At the DFT (r2SCAN) level, a dilute solid solution of ytterbium in Co$_{3}$Ir$_{5}$ [C2/c] shows a heat of solution of Yb of -0.05 eV, a heat of solution of Yb at saturation of 2.14 eV and a change of volume by one atom of Yb of 7.0 Å³.

According to DFT (r2SCAN), Sr$_{8}$Al$_{11}$MoO$_{24}$Se$_{2}$ [P1] has a volume of 17.7 Å³ per atom.

At the r2SCAN+rVV10 level, manganese phosphorus trisulfide (MnPS$_{3}$) [C2/m] shows a computed band gap of 1.88 eV. In the lab, it shows an optical gap of 2.94 eV (with localised transitions between d levels at lower energies, at 5 K).

At the DFT (r2SCAN) level, the (100) surface plane of delta-chromium (no spin) shows a work function of 4.58 eV. Measurements on Cr (Im-3m) find a work function of 4.46 eV (single crystal, (100) face).

At the a learned potential (on structures that it relaxed and DFT didn't) level, MgHfO3 [R-3] (ion: H, by: interstitial, directions: 3) shows a migration barrier for interstitial H in all three directions, by a learned potential of 0.682 eV.

According to hybrid DFT (HSE06), Li$_{4}$Hf$_{3}$S$_{8}$ [R$\bar{3}$m] has a computed band gap of 2.13 eV.

According to DFT (r2SCAN), RuNbO$_{4}$ [C2/m] has a density of 6.40 g/cm³, an energy above competing phases of 87 meV/atom, a cohesive energy of 6.04 eV/atom and a states at Fermi level of 0.19 per eV per atom.

At the HSEsol level, rock-salt calcium telluride shows a volume of 31.5 Å³ per atom. Experiment gives CaTe (Fm-3m) a volume of 31.93 Å³/atom (diffraction).

According to r2SCAN+rVV10, CaMn2F6 [P-31m] has a computed band gap of 2.83 eV.

At the DFT (r2SCAN) level, Y$_{2}$AgSe [Cmcm] shows a density of 6.17 g/cm³, an energy above competing phases of -7 meV/atom, a cohesive energy of 4.59 eV/atom and a states at Fermi level of 0.50 per eV per atom.

According to r2SCAN+rVV10, ordered Mg$_{0.2}$Hg$_{0.8}$O [P3m1] has a computed band gap of 0.00 eV.

According to DFT (r2SCAN), Ni$_{2}$ZnGe$_{2}$ [P$\bar{3}$m1] has a shear modulus of 57 GPa and a Young's modulus of 151 GPa.